Simulation summary

BVCGe [R3m, no. 160] was studied in PBE+D3(BJ), where its lattice parameter along the a axis equals 2.726 Å, its c-axis length equals 21.43 Å, its calculated density equals 5.288 g/cc and its average nearest-neighbour interatomic distance equals 1.954 Å.
Within PBE, ZrTi2Zn2Sn2 [Fmmm, no. 69] (biaxial ε_∥ = -2%, (010) plane) is found to have a lattice parameter along the a axis of 5.485 Å, a cell parameter along the b axis of 9.673 Å, a c-axis length of 9.584 Å, a calculated density of 7.252 g/cc, an average nearest-neighbour interatomic distance of 2.716 Å and a shortest bond length from Ti to its first coordination sphere of 2.742 Å.
Within PBEsol, vacancy-ordered double perovskite Cs2TeI6 ([111] axis strained uniaxially by +1%) is found to have a lattice parameter along the a axis of 11.63 Å, a calculated density of 4.875 g/cc, an average nearest-neighbour interatomic distance of 3.192 Å, a shortest bond length from Te to its first coordination sphere of 2.934 Å, a longest Te–X distance (X = first-shell neighbor) of 2.934 Å and a mean strain normal to the load axis of -0.212 %. In experiments on unstrained Cs2TeI6 (Fm-3m), a = 11.589 Å (10 K, time-of-flight neutron powder diffraction). In experiments on unstrained Cs2TeI6 (K2PtCl6 type, Fm-3m), the density is 4.83 g/cm³ (calculated from X-ray cell, X-ray powder diffraction).
Hf3TiNb2N6 [P-3m1, no. 164] was studied in r2SCAN, where its lattice parameter along the a axis equals 3.143 Å, its c-axis length equals 15.38 Å, its calculated density equals 10.77 g/cc, its average nearest-neighbour interatomic distance equals 2.208 Å, its shortest bond length from N to its first coordination sphere equals 2.194 Å and its longest N–X distance (X = first-shell neighbor) equals 2.263 Å.
ScAlN2 [P3m1, no. 156] was studied in PBEsol, where its lattice parameter along the a axis equals 3.327 Å, its c-axis length equals 5.118 Å, its calculated density equals 3.383 g/cc, its average nearest-neighbour interatomic distance equals 1.940 Å, its shortest bond length from N to its first coordination sphere equals 1.882 Å and its longest N–X distance (X = first-shell neighbor) equals 2.147 Å.
Within PBE, HoCo2S4 [P4/nbm, no. 125] is found to have a lattice parameter along the a axis of 6.871 Å and a c-axis length of 5.542 Å.
Within PBEsol, Mg2GeSiN4 [I-4, no. 82] (pressurized to 10 GPa) is found to have a lattice parameter along the a axis of 4.610 Å, a c-axis length of 7.959 Å, a calculated density of 4.033 g/cc, an average nearest-neighbour interatomic distance of 1.826 Å, a shortest bond length from N to its first coordination sphere of 1.735 Å and a longest N–X distance (X = first-shell neighbor) of 2.054 Å.
Within rVV10, CuBr2 [C2/m, no. 12] (pressurized to 3 GPa) is found to have a lattice parameter along the a axis of 6.886 Å, a cell parameter along the b axis of 3.543 Å, a c-axis length of 5.665 Å, a calculated density of 5.431 g/cc, an average nearest-neighbour interatomic distance of 2.444 Å and a mean distance between the copper site and the 4 closest atoms of 2.444 Å. Experimentally, CuBr2 (C2/m) at ambient pressure has a density of 4.71 g/cm³ (293 K). Experimentally, CuBr2 (monoclinic layered, quasi-1D chains, C2/m) has a = 7.2, b = 3.5, c = 7 Å (298 K, powder XRD, on the paper's own axes).